DFT results

Task: estimate the HSE06@PBE result for β-quartz silica.
Answer: computed smallest valence-to-conduction band gap at the same k-point 7.571 eV
When SiO2 (P42/mnm) is measured, the optical gap is 8.75 eV (single crystal, 290 K, optical absorption threshold).

Q: What does RPBE give for zinc-blende gallium bismuthide (-3% biaxial strain in the (110) plane, other dimensions held)?
A: The density of states within about 0.2 eV of the Fermi energy is 0.095 states/eV per atom, the strain-induced change in total energy is 15.53 meV/atom and the mean in-plane stress σ∥ (positive = tensile) is -2.656 GPa.

Task: estimate the SevenNet-l3i5 (machine-learned potential) result for orthorhombic CdHgZnS3 (space group Imm2).
Answer: enthalpy of formation -0.52 eV/atom

Q: What does PET-OMat-S (machine-learned potential) give for monoclinic HZO (HfZrO4) (space group P2_1/m) (+1% uniaxial strain along [100])?
A: The strain-induced change in total energy is 0.874 meV/atom and the uniaxial stress (tension positive) is 2.440 GPa.

Task: estimate the GGA-PBEsol result for hexagonal zinc metatitanate.
Answer: computed Eg 3.03 eV
Experiment gives it a band gap of 3.1 eV.

Q: What does HSE06 hybrid DFT give for orthorhombic MgCd3S2Se2 (space group Amm2) (+1.2% biaxial strain in the (010) plane)?
A: The computed smallest valence-to-conduction band gap at the same k-point is 2.138 eV.

Q: What does HSE03 give for orthorhombic zinc tin nitride (ZnSnN2) (space group Pmc2_1) (remark: doubtful: it includes the strain energy of another functional's geometry)?
A: The energy difference ΔE with respect to the Pna21 ordered configuration is 1.820 meV/atom.

Q: What does GGA-PBEsol give for tetragonal HfRuMoN3 (space group I4mm) (at 8 GPa)?
A: The density of states within about 0.2 eV of the Fermi energy is 0.789 states/eV per atom.

Task: estimate the PBE+D3(BJ) result for trigonal WMoS3Se (space group P3m1).
Answer: a-axis lattice constant 3.181 angstrom, length of lattice vector c 24.56 angstrom, density 7.022 g/cm³ and mean nearest-neighbor separation 2.436 angstrom

Task: estimate the GGA-PBE result for trigonal Cd2AsBr (space group P3m1) (+1% biaxial strain in the (0001) plane, other dimensions held).
Answer: min. optical phonon freq. at Γ (imag. as negative) 27.91 cm^-1

Task: estimate the GGA-PBEsol result for Ta2O5 (space group Cmmm) (+2.4% biaxial strain in the (010) plane, other dimensions held).
Answer: mean nearest-neighbor separation 1.966 angstrom, shortest O–X distance (X in the first shell) 1.917 angstrom and longest center-to-vertex distance in the O coordination polyhedron 2.190 angstrom

Task: estimate the GGA-PBE result for NaAlSi (space group P4/nmm).
Answer: min. optical phonon freq. at Γ (imag. as negative) 100.2 cm^-1

Q: What does PBE+D3 give for tetragonal CaCu2PbSe4 (space group I-4) (remark: doubtful)?
A: The density of states within about 0.2 eV of the Fermi energy is 0.352 states/eV per atom.

Task: estimate the PBE+U result for orthorhombic K2NiSi2O6 (space group Fdd2).
Answer: cell volume per atom 15.2 Å³ per atom

Task: estimate the GGA-PBE result for trigonal NiZnInSb (space group P3m1).
Answer: density of states within about 0.2 eV of the Fermi energy 0.395 states/eV per atom and average Fermi velocity 7.698 10⁵ m/s

Task: estimate the PET-OMat-S (machine-learned potential) result for tetragonal AuCuBi (space group P4/nmm) (remark: doubtful: it relaxed to a cell whose proportions differ from the given one's by over 8%; without LO-TO splitting).
Answer: highest Γ-point phonon frequency 146 cm^-1

Q: What does HSE06@PBE give for orthorhombic SnSiO4 (space group Cmmm) (+1% biaxial strain in the (010) plane, other dimensions held)?
A: The computed smallest valence-to-conduction band gap at the same k-point is 3.744 eV.

Q: What does GGA-PBEsol give for layered LiTiO2 (space group R-3m)?
A: The total DOS at the Fermi energy is 0.375 states/eV per atom and the average Fermi velocity is 4.530 10⁵ m/s.

Task: estimate the r2SCAN meta-GGA result for clinopyroxene calcium magnesium metasilicate (+1% biaxial strain in the (001) plane).
Answer: orientationally averaged effective hole mass (harmonic average) 2.075 m₀, strain-induced change in total energy 1.330 meV/atom and mean in-plane stress σ∥ (positive = tensile) 2.307 GPa

Task: estimate the PET-OMAD-S (machine-learned potential) result for Y3Si2Br (space group P-3m1).
Answer: min. optical phonon freq. at Γ (imag. as negative) 85.50 cm^-1

Task: estimate the GGA-PBEsol result for B2 CoGa (space group Pm-3m).
Answer: density of states within about 0.2 eV of the Fermi energy 0.697 states/eV per atom, average Fermi velocity 2.532 10⁵ m/s, modulus of rigidity (Hill average) 75.30 GPa, Hill Young's modulus EH 201.0 GPa, C11 249.9 GPa and C12 178.3 GPa

Q: What does GGA-PBEsol give for monoclinic Ir2Co3Ni (space group C2/m) (-1.2% uniaxial strain along [001])?
A: The computed Eg is 0.00 eV.

Q: What does PET-OMAD-S (machine-learned potential) give for W3GeSi5 (space group Cm) (+1.5% uniaxial strain along [010])?
A: The cell volume per atom is 13.8 Å³ per atom.

Task: estimate the rev-vdW-DF2 result for orthorhombic AlB3N4 (space group Pmm2).
Answer: a-axis lattice constant 2.629 angstrom, b lattice parameter 6.252 angstrom, length of lattice vector c 9.384 angstrom, density 2.486 g/cm³ and mean nearest-neighbor separation 1.481 angstrom

Task: estimate the rSCAN result for NaCl-type lanthanum arsenide (-0.5% uniaxial strain along [111]) (remark: doubtful).
Answer: density of states within about 0.2 eV of the Fermi energy 0.038 states/eV per atom

Task: estimate the GGA-PBEsol result for trigonal HgCd7S6Te2 (space group P3m1) (+1% biaxial strain in the (0001) plane).
Answer: cell volume per atom 27.4 Å³ per atom

Q: What does HSE06 hybrid DFT give for Al2NP (space group P3m1) (+0.5% biaxial strain in the (0001) plane)?
A: The computed Eg is 0.24 eV.

Q: What does LAK give for L12 PdCu3 (space group Pm-3m)?
A: The density of states within about 0.2 eV of the Fermi energy is 0.350 states/eV per atom and the average Fermi velocity is 7.534 10⁵ m/s.

Task: estimate the GGA-PBE result for trigonal MnCo2 (space group P-3m1) (remark: doubtful: it includes the strain energy of another functional's geometry).
Answer: enthalpy of formation 0.19 eV/atom

Task: estimate the optB86b-vdW result for orthorhombic ZrNbN2 (space group Imma).
Answer: density of states within about 0.4 eV of the Fermi energy 0.401 states/eV per atom

Q: What does LAK give for 4H-SiC (space group P63mc) (+1% uniaxial strain along [11-20])?
A: The strain-induced change in total energy is 1.599 meV/atom and the uniaxial stress (tension positive) is 4.972 GPa.

Task: estimate the GGA-PBEsol result for tetragonal Ba2HfO4 (space group I4/mmm) (at 4 GPa).
Answer: computed Eg 3.34 eV